Benchmark for MgLu (Pm-3m)

Lattice constant a
- calculated, DFT-LDA: 3.615 Å
- expt.: 3.7 Å (diffraction)
- expt.: 3.727 Å (CsCl type, 298 K)

Volume
- calculated, r²SCAN: 25.71 Å³/atom
- calculated, rev-vdW-DF2: 25.13 Å³/atom
- calculated, vdW-DF-cx: 25.06 Å³/atom
- calculated, PET-OMAD-S (machine-learned potential): 24.58 Å³/atom
- calculated, DFT-LDA: 23.63 Å³/atom
- expt.: 25.89 Å³/atom (diffraction)
- expt.: 25.33 Å³/atom (diffraction)